DFT results

Crystal	Space group	System	experiment	Method	Remark	Result
orthorhombic O2S	#41	uniaxially strained by -1% along [010]	O2S (Aea2): refractive index = 1.48 (film, at 670 nm, 85 K, two-angle laser interferometry)	G0W0+BSE	-	lowest direct exciton binding energy 4.099 eV; lowest dipole-allowed exciton energy 3.531 eV; refractive index at λ = 589 nm from the Bethe–Salpeter equation 1.519
orthorhombic Al2IrRh3W2	#65	-	-	PBEsol	-	E_f -0.6 eV per atom
ordered GeS1.5Se0.5	-	free-standing 2D crystal	-	r2SCAN	-	ionization potential 6.1 eV
K2BaTa2O7	I4/mmm	-	-	HLE17	-	direction-averaged hole mass mh (harmonic mean) 2.112 mₑ
tetragonal CoMn4Ni4Pt	#83	-	-	LDA	not the ground state; doubtful	lowest zone-center optical phonon frequency (negative if imaginary) 136.0 cm⁻¹
monoclinic As3CdIn2PSn	#8	67% unlike-species pairs, Cm ordering	-	r2SCAN	-	a-axis length 8.598 Å; lattice constant b 8.589 Å; unit-cell parameter c 7.371 Å; ρ 5.370 g/cm3; mean distance to the closest neighbouring atom 2.580 Å
monoclinic O5Ta2	#12	uniaxially strained by +2.4% along [001]	unstrained O5Ta2 (phase not stated): band gap = 3.9 eV	DD-r2SCANH	-	theoretical band-gap energy 6.0 eV
Ta2CoNiSi2	R-3m	-	-	PBEsol	-	average DOS within approximately ±0.2 eV of the Fermi level 0.871 states/eV per atom; Hill-averaged shear modulus GH 67.32 GPa; polycrystalline Young's modulus (Hill) 180.6 GPa; single-crystal elastic constant C11 272.7 GPa; single-crystal elastic constant C12 140.2 GPa; single-crystal elastic constant C13 150.5 GPa
cubic AlMn	#221	+1% equibiaxial strain in (110)	-	r2SCAN	-	average volume per atom 14 A^3/atom
tetragonal AlCFeSc2	#123	-	-	r2SCAN	-	average DOS within approximately ±0.2 eV of the Fermi level 0.501 states/eV per atom
Ba2CuSi2O7	P-421m	at 4 GPa	-	PBEsol	-	total magnetic moment per atom 0.1 Bohr magnetons per atom
PbCuSbTe3	P21/m	on the lattice of BaCuSbTe3	-	HSE06	-	theoretical lowest direct bandgap 1.206 eV
triclinic C50H48N6Se2	#2	-	-	r2SCAN+D3(BJ)	without LO-TO splitting	highest Γ-point phonon frequency 3253 cm⁻¹
MgHgGe2P4	I-4	+1.2% uniaxial strain along [001]	-	TM	-	average volume per atom 22 A^3/atom
Cu3Ag2In	C2	-	-	optPBE-vdW	-	E_f 0.1 eV per atom
rhombohedral GeLiNaO6Te	#146	+1% equibiaxial strain in (0001)	-	PBEsol	-	theoretical lowest direct bandgap 3.092 eV
monoclinic CrMnV8	#12	-	-	HSE06	-	average DOS within approximately ±0.2 eV of the Fermi level 0.717 states/eV per atom
rhombohedral CuLa2O6Pd	#148	-	-	PBEsol	-	average volume per atom 12 A^3/atom
monoclinic ordered Sn0.2Ge0.8Se	#12	uniaxially strained by +1% along [100]	-	r2SCAN	-	maximum distance from Se to its first-shell neighbors 2.964 Å; average transverse strain -0.277 %
monoclinic Nb2O10TaV	#8	pressure: 4 GPa	-	r2SCAN	-	a-axis length 7.522 Å; lattice constant b 7.426 Å; unit-cell parameter c 6.886 Å; ρ 5.403 g/cm3; mean distance to the closest neighbouring atom 1.850 Å; shortest Nb nearest-neighbour distance 1.874 Å
tetragonal AlNb2W12	#87	shear strain of +3% between the [110] and [001] directions	-	PBEsol	-	average DOS within approximately ±0.4 eV of the Fermi level 0.561 states/eV per atom; strain energy per atom 5.441 meV atom⁻¹; shearing stress (τ) 3.676 GPa
orthorhombic Bi2SbTi	#36	-	-	MACE-MPA-0 (machine-learned potential)	-	average volume per atom 25 A^3/atom
orthorhombic Ge3Y	#63	pressure: 2 GPa	-	r2SCAN	-	compression modulus 89 GPa
Zr5MnRh4	P4/mmm	on the lattice of Ti5MnRh4	-	r2SCAN	-	mean distance to the closest neighbouring atom 2.644 Å; mean distance d_avg of the 14 nearest atoms from the Zr site 2.832 Å